| compound | space group | functional | mean atomic volume [Å³ per atom] | experiment |
|---|---|---|---|---|
| SbSe<sub>2</sub> | R-3m, #166 | r2SCAN+rVV10 | 27 | - |
| BaU<sub>2</sub>Te<sub>5</sub> | I4/mcm, #140 | r2SCAN+rVV10 | 33 | - |
| NiCo<sub>2</sub>Se<sub>6</sub> | C2/m, #12 | r2SCAN+rVV10 | 19 | - |
| C<sub>5</sub>H<sub>12</sub>N<sub>2</sub>O | P2<sub>1</sub>/c, #14 | r2SCAN+rVV10 | 8 | volume = 8.62 Å³/atom (293 K, diffraction) |
| sodium gallate | Pbca, #61 | r²SCAN | 13 | volume = 13.04 Å³/atom (295 K, diffraction) |
| KAu<sub>4</sub>Sn<sub>2</sub> | I-4c2, #120 | r²SCAN | 24 | volume = 22.86 Å³/atom (diffraction) |
| Ba6Sr12Ca | R-3 | r²SCAN | 61 | - |
| Sc<sub>5</sub>SnBi<sub>4</sub> | I4/m, #87 | r2SCAN+rVV10 | 26 | - |
| Gd<sub>2</sub>Pd<sub>2</sub>Cd | P4/mbm, #127 | r²SCAN | 22 | - |
| Ti<sub>2</sub>TaRu<sub>5</sub>B<sub>2</sub> | P4/mbm, #127 | r²SCAN | 13 | - |
| YCuAl11 | C2/m | r²SCAN | 17 | - |
| In<sub>2</sub>AlVO<sub>6</sub> | R3, #146 | r2SCAN+U | 11 | - |
| RbAg<sub>2</sub>OsBr<sub>8</sub> | P-1, #2 | r2SCAN+rVV10 | 29 | - |
| LaAgSn | P-6m2 | r²SCAN | 27 | - |
| Sr2RhAu3Ga4 | P-4m2 | r²SCAN | 21 | - |
| BaYCu<sub>2</sub>O<sub>5</sub> | P4/mmm, #123 | r²SCAN | 12 | - |
| NaPuWO<sub>4</sub>(SO<sub>4</sub>) | I-4, #82 | r²SCAN | 13 | - |
| IrSi<sub>64</sub> | R-3m, #166 | r²SCAN | 20 | - |
| MgHgS<sub>2</sub> | P3m1, #156 | r²SCAN | 24 | - |
| PoO(OH)2 | P212121 | r2SCAN+rVV10 | 11 | - |
| BaAg<sub>10</sub>Ga<sub>2</sub> | Fmmm, #69 | r²SCAN | 19 | - |
| Eu5Si3H | I422 | r²SCAN | 25 | - |
| CsTlGeO4 | P21/m | r²SCAN | 18 | - |
| Zr3Ti2Au3 | P63/mcm | r²SCAN | 19 | - |
| Na<sub>3</sub>POSe<sub>3</sub> | Cmc2<sub>1</sub>, #36 | r²SCAN | 23 | - |
| Sc<sub>4</sub>Ta<sub>2</sub>Sn<sub>3</sub>C<sub>3</sub> | C2/c, #15 | r²SCAN | 17 | - |
| Fe<sub>5</sub>Ir | Cmmm, #65 | r²SCAN | 12 | - |
| KSbBrF<sub>3</sub> | P-1, #2 | r²SCAN | 21 | - |
| Ba<sub>6</sub>Ag<sub>2</sub>AuI<sub>3</sub> | C2/m, #12 | r2SCAN+rVV10 | 42 | - |
| BaPt<sub>2</sub>Al<sub>3</sub> | Cmcm, #63 | r²SCAN | 20 | - |
| Cs3CaTc2O8 | P-3m1 | r²SCAN | 20 | - |
| CaMg<sub>14</sub>NiO<sub>16</sub> | Pmmm, #47 | r2SCAN+U | 10 | - |